DFT results

Compound	Symmetry	System	Method	Remark	Result	lab value
TaCu	P-6m2	-	DFT-LDA	-	mean atomic volume 14.4 Å³ per atom	-
Sn2Si3C5	R3m	-	MACE-MPA-0 (machine-learned potential)	-	ΔH_f 0.46 eV atom⁻¹	-
HfZrP2I2	-	nanosheet	DFT (PBE)	doubtful	CBM depth below vacuum 4.70 eV	-
AuSbTe2	R3m	-1.5% equibiaxial strain in (11-20)	PBE+D3	-	N(E) within ~0.2 eV of E_F 0.585 states/eV per atom	-
gadolinium oxytelluride	I4/mmm	-	r2SCAN meta-GGA	-	lowest optical phonon frequency at Γ (imaginary shown as negative) 65.78 cm^-1	-
AlBN2	P3m1	+1.5% equibiaxial strain in (0001)	r2SCAN meta-GGA	-	calculated E_g^dir 4.964 eV	-
Ta2TiIrO8	Imm2	-	revTPSS	doubtful: it includes the strain energy of another functional's geometry	ΔH_f -2.29 eV atom⁻¹	-
Ge3Sn3N8	R3	-	PET-OMat-S (machine-learned potential)	-	Voigt–Reuss–Hill shear modulus 55.98 GPa; Young's modulus E in the Hill approximation 145.8 GPa; C11 202.2 GPa; C12 73.23 GPa; C13 74.85 GPa; C33 265.5 GPa	-
zinc telluride	P6_3mc	-	PBE0	-	calculated E_g^dir 2.986 eV	ZnTe (F-43m): band gap = 2.26 eV
Au2CuSn3	P6_3/mcm	-	DFT (PBE)	-	lowest optical phonon frequency at Γ (imaginary shown as negative) 39.29 cm^-1	-
PbTiTa2Se8	Cm	+1.6% equibiaxial strain in (001)	DFT (PBEsol)	-	longest Se–neighbour distance in the first coordination sphere 2.684 Å; (001) out-of-plane strain -1.281 %	-
hafnium ditelluride	-	nanosheet	DFT (PBE)	-	N(E) within ~0.2 eV of E_F 0.238 states/eV per atom; average in-plane Young's modulus Y_2D 43.05 N/m	-